DFT results

compound  space group  case  method  electron-phonon resistivity at 300 K [μΩ·cm]  observed
Hf2TiC3 (hafnium titanium carbide)  P-3m1  -  DFT-PBEsol  15  -
cubic Laves phase LaAl2  Fd-3m  -  DFT-r2SCAN  51  -
B1 scandium monosulphide  -  -  DFT-r2SCAN  34  resistivity 20 μΩ cm (300 K)
WMoC2 (tungsten molybdenum carbide)  Imm2  -  DFT-PBEsol  9  -
α-titanium  P6_3/mmc  external pressure of 12 GPa  DFT-PBEsol  45  Ti (P63/mmc) at ambient pressure: resistivity 43.1 μΩ cm (295 K, ideal resistivity)
Nb2AlC MAX phase  P63/mmc  -  DFT-PBEsol  16  resistivity 29 μΩ cm (300 K)
face-centered cubic iridium  -  -  DFT-r2SCAN  5  resistivity 5.3 μΩ cm (298 K, near room temperature)
intermetallic TiMo2  P-3m1  -  DFT-PBEsol  15  -